Calculated properties

Formula	Symmetry	System	experiment	Method	Remark	Result
MoW3S2Se6	-	sheet, +3% biaxial strain in its plane	-	LAK	-	energy relative to the unstrained cell 25.69 meV/atom; mean in-plane stress, positive in tension 4.137 N/m
Bi2Co4O9	Pbam	-	-	PBE+U	-	formation energy -1.4 eV/atom
smithsonite (ZnCO3)	R-3c	-2% biaxial strain in the (10-10) plane	-	PBE	doubtful	strain normal to the (10-10) plane 1.554 %
GaSe	-	sheet, +1.5% uniaxial strain along a shortest lattice vector	-	LDA	-	calculated band gap 2.0 eV
CsCl-type ZrCu	-	-	ZrCu (amorphous): bulk modulus = 121.5 GPa (ultrasonic velocity)	EAM (force field)	-	bulk modulus 110 GPa
Sr3Ti2SnO9	P4/mmm	-	-	r²SCAN	doubtful	hole mass (harmonic mean over directions) 1.190 m_e
GeMoN2F4	Amm2	-	-	PBE+D3(BJ)	doubtful	lattice constant b 8.179 Å; lattice constant c 5.020 Å
PbSrHf2O6	P4mm	-	-	HSE06@PBE	-	calculated band gap 4.5 eV
ordered Ga0.5Al0.5As0.5Sb0.5	R3m	+3% shear strain between [1-100] and [11-20]	-	PBE+D3(BJ)	-	energy relative to the unstrained cell 2.558 meV/atom; shear stress 1.149 GPa
bcc W	-	-	bulk modulus = 311.5 GPa	EAM (force field)	-	bulk modulus 308 GPa
ordered In0.5Ga0.25Al0.25N	Pc	+0.8% biaxial strain in the (001) plane	-	PBEsol	-	energy relative to the unstrained cell 1.579 meV/atom; mean in-plane stress, positive in tension 2.797 GPa
CoPdNi	P3m1	-1.5% biaxial strain in the (11-20) plane	-	PBEsol	-	volume 12 Å³/atom
Al4HfZrC5	R3m	-	-	r²SCAN	doubtful: it includes the strain energy of another functional's geometry	formation energy -0.6 eV/atom
PbHgS2	P-4m2	-	-	PBE	-	mean electron effective mass 0.28 m_e
AlInN2	P3m1	-	-	MACE-MPA-0+D3(BJ) (machine-learned potential)	-	volume 13 Å³/atom
CuI	P3m1	-	-	GFN1-xTB (tight binding)	doubtful: it relaxed to a cell whose proportions differ from the given one's by over 8%	energy relative to the R3m structure 150.2 meV/atom
CdInTeSe	P4/mmm	+4.5% uniaxial strain along [110], other dimensions held	-	PBEsol	-	calculated band gap 0.0 eV
Al4PAs2Sb	R3m	+1% uniaxial strain along [0001], other dimensions held	-	GFN1-xTB (tight binding)	without LO-TO splitting	highest zone-center phonon frequency 403 cm-1
TiV2WN4	Pmm2	-0.8% biaxial strain in the (001) plane	-	PET-OMat-S (machine-learned potential)	-	energy relative to the unstrained cell 2.929 meV/atom; mean in-plane stress, positive in tension -6.390 GPa
ordered CdSe0.2Te0.8	I4/mmm	-2% uniaxial strain along [110]	-	PBEsol	-	lattice constant a 4.157 Å; lattice constant c 29.99 Å; density 7.381 g/cm³; mean distance to the nearest neighbour 2.877 Å; shortest distance from Cd to its first shell of neighbours 2.806 Å; longest distance from Cd to its first shell of neighbours 3.124 Å
Fe3Pt2Ni3	P4mm	-3% uniaxial strain along [110]	-	PBEsol	-	calculated band gap 0.0 eV
monoclinic NiTi	-	-	NiTi (B2, Pm-3m): formation enthalpy = -67.7 kJ/mol (298.15 K, calorimetry)	SCAN	doubtful: it includes the strain energy of another functional's geometry	formation energy -0.5 eV/atom
fluorite-type SnO2	Fm-3m	-	SnO2 (rutile, P42/mnm): band gap = 3.7 eV	SCAN	-	calculated smallest direct gap 2.373 eV
CuSbCl4	C2/m	-	-	PBE	doubtful: it includes the strain energy of another functional's geometry	formation energy -0.6 eV/atom
V2H	I41/amd	+1% biaxial strain in the (100) plane	-	PET-MAD-S 1.6 (machine-learned potential)	-	energy relative to the unstrained cell 1.922 meV/atom; mean in-plane stress, positive in tension 3.205 GPa
Mg2TiSiO6	R3	-	-	PBE	-	mean electron effective mass 2.11 m_e
NbP	I41md	-	-	LDA	-	volume 15 Å³/atom
Ta3VN4O4	Cm	on the lattice of Ta3NbN4O4	-	rSCAN	-	calculated band gap 1.3 eV
BaMn2P2	I4/mmm	-	BaMn2P2 (ThCr2Si2-type tetragonal, I4/mmm): ordered moment = 4.2 μB (powder, for Mn, neutron diffraction)	SCAN	-	density of states within about 0.2 eV of the Fermi level 0.526 states/eV per atom; spin polarisation near the Fermi level -19.85 %; largest spin moment on one atom 1.889 μB
ordered ZrTa0.5Nb0.5S2Se2	-	two-dimensional structure, +0.75% biaxial strain in its plane	-	rev-vdW-DF2	doubtful	density of states within about 0.2 eV of the Fermi level 0.515 states/eV per atom
Co2RhNiP2	P-62m	+2% uniaxial strain along [0001]	-	MACE-MPA-0 (machine-learned potential)	-	energy relative to the unstrained cell 1.913 meV/atom; uniaxial stress, positive in tension 2.778 GPa
AlBNSb	P-6m2	-	-	optB88-vdW	-	volume 21 Å³/atom